Simulation summary

| compound | space group | system | method | result | measured |
|---|---|---|---|---|---|
| ordered ReS1.5Se0.5 | P3m1, No. 156 | - | DFT (PBE) | net magnetic moment 0.06 μB/atom | - |
| LaCrO3 | Pnma | - | PBE+U | formation energy -3.20 eV/atom | formation enthalpy -1536 kJ/mol (298.15 K, from solid-state cell emf measured at 875-1175 K) |
| NaAuF4 | I4/mcm | +1% biaxial strain in the (110) plane | DFT (PBE) | lattice constant a 5.821 Å; lattice constant c 10.80 Å; density 5.372 g/cm³; mean distance to the nearest neighbour 2.058 Å; shortest distance from Na to its first shell of neighbours 2.523 Å; longest distance from Na to its first shell of neighbours 2.539 Å | unstrained NaAuF4 (I4/mcm): a = 5.64, c = 10.49 Å (diffraction); unstrained NaAuF4 (KBrF4 type, I4/mcm): density 5.88 g/cm³ (powder, X-ray density) |
| ordered ReSe0.5Te1.5 | P3m1, No. 156 | - | revPBE | net magnetic moment 0.23 μB/atom | - |